ZrGeSi2O8 (space group P3m1) was studied in r²SCAN, where its E$_{form}$ equals -2.72 eV atom⁻¹.

AlBSb2 (space group Pmma) (at 6 GPa) was studied in rev-vdW-DF2, where its density equals 5.827 g/cm3, its ⟨d$_{NN}$⟩ equals 2.345 Å, its d$_{min}$(Sb–first shell) equals 2.245 Å, its largest Sb–ligand distance in the first coordination shell equals 2.341 Å and its ΔV/V equals -22.36 %.

A sheet of As4Se3S3 was studied in PBE0@PBE, where its calculated electronic band gap equals 3.14 eV.

Within LDA, TiTa$_{3}$C$_{4}$ (space group Pmmm, no. 47) (-1.5% uniaxial strain parallel to [010]) (remark: doubtful: the k-mesh, or the interpolation on it, may be too coarse) is found to have an electronic density of states near the Fermi level (within about 0.2 eV) of 0.316 states/eV per atom.

Within GGA-PBE, Mg3B5C (space group Amm2) (-1.2% biaxial strain in the (010) plane) is found to have a largest B–ligand distance in the first coordination shell of 1.759 Å and a relative change in the (010) interplanar spacing of 0.269 %.

GaTi$_{2}$ (space group P6$_{3}$/mmc, no. 194) was studied in LDA, where its electronic density of states near the Fermi level (within about 0.2 eV) equals 1.216 states/eV per atom.

Within GGA-PBEsol, HfZrWC (space group P-6m2) (on the lattice of HfTiWC) is found to have an electronic density of states near the Fermi level (within about 0.2 eV) of 0.819 states/eV per atom.

Within SevenNet-l3i5 (machine-learned potential), BiNbO$_{5}$ (space group Cc, no. 9) (remark: without LO-TO splitting) is found to have a highest Γ-point phonon frequency of 861 1/cm.

Within GGA-PBE, Zn$_{3}$Cu$_{2}$O$_{5}$ (space group R3m, no. 160) is found to have a density of 5.529 g/cm3, a ⟨d$_{NN}$⟩ of 1.974 Å, an a of 3.243 Å, a unit-cell parameter c of 39.90 Å and a Cu-site bond length averaged over the 4 nearest neighbours of 1.987 Å.

WMo$_{2}$TaAs$_{6}$ (space group Cm, no. 8) was studied in GGA-PBEsol, where its electronic density of states near the Fermi level (within about 0.2 eV) equals 0.455 states/eV per atom.

monoclinic ZrO$_{2}$ (space group P2$_{1}$/c, no. 14) (+2% uniaxial strain parallel to [010]) was studied in rigid-ion Morse (force field), where its strain energy per atom equals 4.688 meV per atom and its tension-positive uniaxial stress equals 6.582 GPa.

cubic AlN (space group F-43m, no. 216) (+2% biaxial (111) strain at constant perpendicular cell length) was studied in GW (G₀W₀@PBE), where its calculated lowest direct bandgap equals 5.051 eV. When AlN (F-43m) is measured, the smallest direct gap is 5.93 eV (film, spectroscopic ellipsometry).

Within GGA-PBEsol, VTiSi$_{4}$ (space group Amm2, no. 38) is found to have a mean atomic volume of 13.3 Å³ per atom.

Within SevenNet-0 (machine-learned potential), In3PSb2 (space group I4/mmm) (+1.6% uniaxial strain along [100]) is found to have a mean atomic volume of 26.7 Å³ per atom.

Within revTPSS, MgGe3O4 (space group P4mm) is found to have a calculated electronic band gap of 1.01 eV.

rutile SnO2 (space group P42/mnm) was studied in r²SCAN, where its mean atomic volume equals 12.1 Å³ per atom. Experiment gives it a volume of 11.92 Å³/atom (diffraction).

Within revTPSS, ReMo$_{2}$S$_{6}$ (space group Cm, no. 8) (under biaxial strain of -3% in the (001) plane) is found to have an electronic density of states near the Fermi level (within about 0.2 eV) of 0.339 states/eV per atom.

Within revTPSS, Bi$_{2}$AlIn (space group R3m, no. 160) (under biaxial strain of +1.6% in the (0001) plane) is found to have a strain energy per atom of 3.741 meV per atom and a direction-averaged in-plane stress σ$_{ip}$ (positive for tension) of 1.101 GPa.

MnCsI$_{3}$ (space group P6$_{3}$/mmc, no. 194) (under biaxial strain of -1.2% in the (0001) plane) was studied in PBE+U, where its maximum spin magnetic moment on a single atom equals 4.573 μ_B. Measurements on unstrained MnCsI3 (P63/mmc) find an ordered moment of 3.7 μB (for Mn, at a low temperature, by neutron scattering).

MoCo (space group Pm-3m, no. 221) was studied in GGA-PBE (remark: not the ground state), where its mean atomic volume equals 13.5 Å³ per atom.

HfNbTi2O8 (space group Pmmm, orthorhombic) was studied in SevenNet-0 (machine-learned potential), where its mean atomic volume equals 11.6 Å³ per atom.

Within r²SCAN, a two-dimensional crystal of SnSSe (with the lattice vectors of PtSSe) (remark: without LO-TO splitting) is found to have a highest Γ-point phonon frequency of 355 1/cm.

Bi$_{2}$LaLi$_{3}$ (space group P-3m1, no. 164) (under biaxial strain of -1% in the (0001) plane) was studied in GGA-PBEsol (remark: without LO-TO splitting), where its highest Γ-point phonon frequency equals 371 1/cm.

Sc2InGaO6 (space group Cm) (+0.75% uniaxial strain along [010]) was studied in GGA-PBE, where its effective mass of electrons equals 0.45 mₑ.

Within GGA-PBEsol, a two-dimensional crystal of In$_{2}$Sb$_{4}$Te$_{9}$ is found to have a ⟨d$_{NN}$⟩ of 2.961 Å, a z$_{max}$ − z$_{min}$ of the atomic positions of 7.296 Å, an a of 4.245 Å, a b of 21.74 Å and an In-site bond length averaged over the 6 nearest neighbours of 2.995 Å.

Cd2PI (space group R3m) (+1.5% biaxial strain in the (0001) plane, other dimensions held) was studied in PBE+D3(BJ) (remark: without LO-TO splitting), where its highest Γ-point phonon frequency equals 299 1/cm.

AlScO$_{3}$ (space group Pm-3m, no. 221) was studied in GGA-PBEsol, where its density equals 4.222 g/cm3, its ⟨d$_{NN}$⟩ equals 1.956 Å, its a equals 3.613 Å and its min. NN distance for Al equals 1.807 Å. Experiment gives AlScO3 (perovskite, Pnma) a density of 4.28 g/cm³.

Within PET-OMat-S (machine-learned potential), CoMnB$_{2}$ (space group I-4m2, no. 119) is found to have a frequency of the lowest Γ-point optical mode (negative values denote imaginary frequencies) of 184.8 1/cm.

AgInO (space group C2/m, no. 12) was studied in GGA-PBE, where its mean atomic volume equals 20.5 Å³ per atom.

VTa$_{2}$C$_{3}$ (space group P-3m1, no. 164) ([0001] axis strained by -2.4%, remaining dimensions unchanged) was studied in GGA-PBE, where its ⟨d$_{NN}$⟩ equals 2.160 Å, its d$_{min}$(Ta–first shell) equals 2.182 Å and its largest Ta–ligand distance in the first coordination shell equals 2.222 Å.

Nb$_{2}$ZrHfN$_{4}$ (space group Pmm2, no. 25) was studied in GGA-PBEsol, where its calculated electronic band gap equals 0.00 eV.

Within GGA-PBEsol, FeMnNi2 (space group F-43m) (remark: not the ground state) is found to have a magnetic moment of 1.71 μ_B/atom.